Computed values

Task: estimate the AM05 result for K$_2$CaGe$_2$S$_4$ (C2/m).
Answer: theoretical bandgap 0.91 eV

Task: estimate the LDA result for AuIn$_3$As$_2$Te$_2$ (P-4m2) (+6.75% shear strain between [110] and [001]).
Answer: theoretical bandgap 0.00 eV

Task: estimate the r²SCAN-L result for TiTaSi (P4/nmm).
Answer: theoretical bandgap 0.00 eV

Task: estimate the HSE06 result for BaCuZn$_2$Ga (Imm2) (on the lattice of BaAgZn2Ga).
Answer: theoretical bandgap 0.00 eV

Q: What does M06-SX give for LuScTa$_2$O$_8$ (I-4m2)?
A: The theoretical bandgap is 6.28 eV.

Q: What does HSE06 give for RbMgBi (P4/nmm)?
A: The theoretical bandgap is 0.88 eV.

Task: estimate the r2SCAN result for WMo$_2$Pt (P4$_2$/mmc) (on the lattice of TiMo2Pt).
Answer: theoretical bandgap 0.00 eV

Q: What does WC give for BaSrZn$_3$O$_5$ (Amm2)?
A: The theoretical bandgap is 0.00 eV.

Measurements on unstrained AlSb (F-43m) find a band gap of 1.68 eV (27 K).
Task: estimate the TASK result for aluminum antimonide (+2% uniaxial strain along [110]).
Answer: theoretical bandgap 1.99 eV

Q: What does HSE06+D3(BJ) give for AsTeCl (P6$_3$mc) (on the lattice of AsSeCl)?
A: The theoretical bandgap is 1.20 eV.

Q: What does HSE06 give for ScGa (P21/m)?
A: The theoretical bandgap is 0.00 eV.

Q: What does optB88-vdW give for Zr$_6$Ta$_3$Ir$_2$Rh (Cmmm) (+2.25% biaxial strain in the (100) plane)?
A: The theoretical bandgap is 0.00 eV.

Q: What does PBEsol give for barium nickelate (P6$_3$mc) (+2% biaxial strain in the (0001) plane)?
A: The theoretical bandgap is 1.16 eV.

Task: estimate the LDA result for V$_3$Ni$_2$ (I4/mmm) (+2% uniaxial strain along [001], other dimensions held).
Answer: theoretical bandgap 0.00 eV

Task: estimate the OFR2 result for Zr2AlN (R-3m) (on the lattice of Zr2InN).
Answer: theoretical bandgap 0.00 eV

Q: What does HSE06 give for Zr4Mo4Al3Ga (Amm2) (-2.4% biaxial strain in the (001) plane)?
A: The theoretical bandgap is 0.00 eV.

Task: estimate the rVV10 result for AuNCO (Cmcm).
Answer: theoretical bandgap 1.25 eV

Task: estimate the LDA result for TiAgZn$_2$ (Fm-3m).
Answer: theoretical bandgap 0.00 eV

Task: estimate the r2SCAN result for In4Ga2As3PSb2 (P1) (remark: doubtful: the gap is so narrow that the bands may be crossed or inverted).
Answer: theoretical bandgap 0.02 eV

Task: estimate the PBEsol result for Ag$_2$ZnSiO$_4$ (Pc) (+1% uniaxial strain along [001], other dimensions held).
Answer: theoretical bandgap 0.56 eV

In the lab, TiS2 (C6, P-3m1) at ambient pressure shows an optical gap of 0.7 eV (298 K, Ti1+xS2, x near 0).
Q: What does HISS give for titanium disulfide (P4$_2$/mnm) (at 4 GPa) (remark: doubtful)?
A: The theoretical bandgap is 0.54 eV.

Q: What does HSE03 give for BaSc2Y (P4/mmm)?
A: The theoretical bandgap is 0.00 eV.

Task: estimate the WC result for nickel carbodiimide (R-3m).
Answer: theoretical bandgap 0.42 eV

Q: What does HSE06 give for Sr$_4$Cu$_2$N (I4/mmm)?
A: The theoretical bandgap is 0.00 eV.